First-principles data

GGA-PBEsol run on BaMg₄Ge₃ (barium magnesium germanide) (No. 123) finished: density of states within about 0.4 eV of the Fermi energy = 0.189 states/eV per atom
PET-OMat-S (machine-learned potential) run on Ba-Ni-Cu compound BaNi₂Cu₃ (No. 63), Mn on the Ni site, 1 in 8 finished: substitution energy E_sub = 0.26 eV
BEEF-vdW run on ordered Pt₃Al₀.₂₅Ga₀.₇₅ (No. 111) finished: density of states within about 0.4 eV of the Fermi energy = 0.548 states/eV per atom
DFT-LDA run on Sr₄PbSe₅ (strontium lead selenide) (No. 87), neutral Pb on the Sr site, 30-atom cell, from the pure elements (remark: doubtful: it includes the strain energy of another functional's geometry) finished: formation energy E_f = 3.27 eV
BLYP run on ordered Li₃As₀.₅Sb₀.₅(112̄0) surface (No. 187), 6.7 Å film finished: EA = 2.65 eV
AM05 run on ScOF (Pnma), N substituting for O, 1 in 16 finished: total spin moment per cell = 1 μ_B, largest atomic spin magnetic moment = 0.805 μ_B
GAM run on orthorhombic zinc silicon nitride (No. 33), Sb on the Zn site, 1 in 8 (remark: doubtful) finished: calculated largest spacing between adjacent energy levels near the Fermi level = 1.002 eV
vdW-DF-C09 run on Mg3La3IrPd2 (P-62m), (10-10) surface, 13.0 Å film finished: work function φ = 2.28 eV
MACE-MPA-0 (machine-learned potential) run on FeNi2 (Cmcm), (001) surface, 5.2 Å film finished: E_surf = 2.35 J/m2
r²SCAN+SOC run on Ti-Au-In compound TiAuIn₂ (No. 123), neutral vacant Au site, 32-atom cell, from the pure elements finished: formation energy E_f = 1.34 eV
r²SCAN+D3(BJ) run on Sn₂ZrS₂Se₄ (No. 156) finished: calculated largest spacing between adjacent energy levels near the Fermi level = 0.851 eV, calculated HOMO-LUMO energy gap ΔE_HL = 0.851 eV
r²SCAN run on Fe₂Nb₂O₇ (iron niobium oxide) (No. 12), (010) surface plane, 4.0 Å film finished: avg. NN distance r_NN = 1.898 Å, separation of the film's two opposite outermost atomic planes = 2.911 Å, smallest interatomic separation = 1.829 Å
r²SCAN run on Ba₅TaNb₃O₁₅ (barium tantalum niobium oxide) (No. 156) finished: ΔH_f = -3.29 eV/atom
PET-OMat-S (machine-learned potential) run on Ta-Al-Co-Cu compound TaAlCoCu₃ (No. 160) (remark: doubtful: the cell and its end members may not have kept one structure) finished: formation energy referenced to the F4̄3m phases of TaAlCo₄ and TaAlCu₄ = -12.37 meV atom⁻¹
AM05 run on MgCu₂Zn₃O₆ (magnesium copper zinc oxide) (No. 157) finished: density of states within about 0.4 eV of the Fermi energy = 0.544 states/eV per atom, spin polarization near the Fermi level = -44.86 %, largest atomic spin magnetic moment = 0.588 μ_B
HSE run on Ba-Mg-Zn-Ga compound Ba₂MgZn₃Ga₄ (No. 115), neutral Ba self-interstitial, 30-atom cell finished: density of states within about 0.4 eV of the Fermi energy = 0.361 states/eV per atom
HSE12s run on L10 manganese aluminum, As on the Al site, 1 in 16 finished: density of states within about 0.4 eV of the Fermi energy = 0.396 states/eV per atom, spin polarization near the Fermi level = -44.58 %, largest atomic spin magnetic moment = 3.990 μ_B
r²SCAN run on ZnV₂O₄ (zinc vanadium oxide) (No. 141) finished: density of states within about 0.4 eV of the Fermi energy = 0.455 states/eV per atom, largest atomic spin magnetic moment = 1.553 μ_B [expt.: ordered moment 0.65 μB (for V, 1.8 K, neutron powder diffraction)]
TM run on La2SbSe (R-3m), (11-20) surface, 6.6 Å film (remark: doubtful: it includes the strain energy of another functional's geometry) finished: E_surf = 1.06 J/m2
GGA-PBEsol run on WC-type zirconium monotelluride, I on the Te site, 1 in 18 finished: substitution energy E_sub = 1.07 eV
r²SCAN run on KLiZnTe₂ (potassium lithium zinc telluride) (No. 119) finished: electron effective mass = 0.20 mₑ
GW (G0W0 from HSE06) run on tribarium silicate (No. 140), Te on the Si site, 1 in 4 finished: calculated largest spacing between adjacent energy levels near the Fermi level = 4.391 eV, calculated HOMO-LUMO energy gap ΔE_HL = 4.391 eV
HSE run on Ag2In (P-6m2), neutral In vacancy (site 3 of 3), 48-atom cell (remark: doubtful) finished: density of states within about 0.4 eV of the Fermi energy = 0.216 states/eV per atom
r²SCAN run on RaIn₂P₂ (radium indium phosphide) (No. 194), neutral vacant In site, 30-atom cell finished: total spin moment per cell = 1 μ_B, largest atomic spin magnetic moment = 0.129 μ_B